r²SCAN run on hexagonal WSi2 (P6_422), NM calculation finished: volume = 13.3 Å³ per atom [experimental value: WSi2 (I4/mmm): volume = 13.48 Å³/atom (diffraction)]
r²SCAN run on orthorhombic Y3HfZn10 (Immm) finished: volume = 18.2 Å³ per atom
r2SCAN+rVV10 run on tetragonal CuAlPo2 (I-42d) finished: volume = 30.1 Å³ per atom
r²SCAN run on tetragonal Ba2Sc8Ir5Cu3 (I4/mmm) finished: volume = 22.5 Å³ per atom
r2SCAN+rVV10 run on Li2Pt2In (R-3m) finished: volume = 15.3 Å³ per atom
r²SCAN run on orthorhombic MgNb2O4 (Pnnm) finished: volume = 11.2 Å³ per atom
HSE06 run on orthorhombic BeAlRhO4 (Pnma) finished: volume = 8.8 Å³ per atom
r²SCAN run on triclinic BaMg3Al2Si2O10F2 (P-1) finished: volume = 12.2 Å³ per atom
r²SCAN run on L12 LaPd3 (Pm-3m) finished: volume = 18.5 Å³ per atom [experimental value: volume = 18.89 Å³/atom (diffraction)]
r²SCAN run on orthorhombic La2Au3Al (Pmm2) finished: volume = 24.2 Å³ per atom
PBEsol run on CaHf4N6 (Cmcm) finished: volume = 12.4 Å³ per atom
r2SCAN+rVV10 run on hexagonal GeNb3S6 (P6_322) finished: volume = 19.5 Å³ per atom [experimental value: GeNb3S6 (P63/mcm): volume = 19.47 Å³/atom (diffraction)]